Computed values

InSc3 (Pm-3m) / optPBE-vdW / volume 23.1 Å³/atom; vs expt.: InSc3 (P63/mmc): volume 23.13 Å³/atom (diffraction)
C2H7N3O2 (P-1), biaxial ε_∥ = +2.4%, (010) plane / rVV10 / energy relative to the unstrained cell 0.785 meV/atom / mean in-plane stress, positive in tension 0.578 GPa
Mo7Ni (P2/m) / EAM (force field) / volume 15.3 Å³/atom
KCN (potassium cyanide) (R3m) / BLYP / hole mass (harmonic mean over directions) 3.663 m_e